## Cr4Ge2CN (space group P-3m1), spins ferromagnetic
r²SCAN+rVV10 results
net spin moment: 1.18 μ_B/atom

## Ta2Ag9Ni (space group P4/mmm)
DFT (LDA) results
remark: doubtful: a missing or small moment may come from starting with too little spin, or none
net spin moment: 0.00 μ_B/atom

## PuCoC2 (space group Amm2)
vdW-DF2 results
net spin moment: 1.23 μ_B/atom

## FeAg2CuO4 (space group P2/m), +6.75% shear strain between [010] and [001]
hybrid DFT (HSE06) results
remark: doubtful
net spin moment: 0.12 μ_B/atom

## Pd6CoNi2Sn3 (space group C2/m)
DFT (r2SCAN) results
net spin moment: 0.14 μ_B/atom

## UGa3 (space group P4/mmm)
hybrid DFT (HSE06) results
remark: not the ground state
net spin moment: 0.00 μ_B/atom

## Nb3NiO8 (space group Cm)
r²SCAN+rVV10 results
net spin moment: 0.17 μ_B/atom

## ZrCrIr6 (space group P4/mmm), on the lattice of VCrIr6
hybrid DFT (HSE06) results
net spin moment: 0.20 μ_B/atom

## La2FeIr4Sn3 (space group P-4m2)
mBEEF results
net spin moment: 0.29 μ_B/atom

## Co2HfZr2S8 (space group C2/m), on the lattice of Mn2HfZr2S8
DFT-PBEsol results
net spin moment: 0.19 μ_B/atom

## Co2MnNi6 (space group C2/m)
hybrid DFT (HSE06) results
net spin moment: 1.42 μ_B/atom

## K2MnFeC6N6 (space group Fm-3m)
DFT (LDA) results
net spin moment: 0.31 μ_B/atom

## YRu3AlBi (space group P-6m2)
AM05 results
net spin moment: 0.00 μ_B/atom

## Ruddlesden–Popper K2NiF4
AM05 results
remark: not the ground state
net spin moment: 0.29 μ_B/atom

## Cr2NiCu (space group P4/mmm)
DFT (r2SCAN) results
net spin moment: 0.00 μ_B/atom

## BiCr7O12 (space group C2/m)
DFT (r2SCAN) results
net spin moment: 1.05 μ_B/atom

## RuCo3NiAg3 (space group P1), P1 order with 53% unlike pairs
DFT-PBEsol results
net spin moment: 0.76 μ_B/atom

## SrAcFeO4 (space group I4mm), spins up-up-down
hybrid DFT (HSE06) results
net spin moment: 0.24 μ_B/atom

## VAu4 (space group C2/m), +2.4% shear strain between [010] and [100]
DFT-PBEsol results
net spin moment: 0.00 μ_B/atom
expt.: unstrained VAu4 (Ni4Mo type, I4/m): saturation moment per atom 0.184 μB

## MgCoPI (space group Pmm2)
DFT (LDA) results
net spin moment: 0.52 μ_B/atom

## Heusler MnCo2Si, -1.2% biaxial strain in the (001) plane
TM results
net spin moment: 1.25 μ_B/atom
expt.: unstrained MnCo2Si (L2_1 Heusler, Fm-3m): saturation moment per atom 1.23 μB

## LaMnAl6 (space group P4/mmm), spins ferromagnetic
WC results
net spin moment: 0.33 μ_B/atom

## Fe4Ge (space group I4/m), spins parallel
DFT (r2SCAN) results
net spin moment: 2.06 μ_B/atom

## CrPt4Au3 (space group I4/mmm), on the lattice of CrPt4Cu3
DFT-PBEsol results
net spin moment: 0.32 μ_B/atom

## VS2 (space group Fmm2)
HSE06+D3(BJ) results
net spin moment: 0.33 μ_B/atom

## RhNiAl (space group P3m1)
vdW-DF-cx results
remark: doubtful
net spin moment: 0.09 μ_B/atom

## CrPdP (space group P-62m), spins parallel
DFT (LDA) results
net spin moment: 0.94 μ_B/atom

## Ti3RhCo4Ir4 (space group P2/m)
r²SCAN+rVV10 results
net spin moment: 0.58 μ_B/atom

## In2Fe2STe3 (space group P3m1)
DFT (LDA) results
net spin moment: 0.55 μ_B/atom

## CuCdF5 (space group C2/m)
DFT (r2SCAN) results
net spin moment: 0.26 μ_B/atom

## Fe3Ni2 (space group P4/mmm)
hybrid DFT (HSE06) results
net spin moment: 2.00 μ_B/atom
expt.: Fe0.6Ni0.4 (alloy, Fm-3m): saturation moment per atom 1.78 μB (magnetisation)

## CrTa2CN2 (space group I4/mmm)
DFT-PBEsol results
net spin moment: 0.29 μ_B/atom